First-principles data

B3LYP run on NiCO3 in R-3c finished: spin moment per Ni atom = 1.72 μB; vs experimental value: ordered moment = 1.9 μB (for Ni, at 4.5 K, by neutron diffraction, on a powder)
revTPSS run on rutile-type F2Ni finished: spin moment per Ni atom = 1.65 μB; vs experimental value: ordered moment = 1.99 μB (rutile, powder, for Ni, neutron diffraction)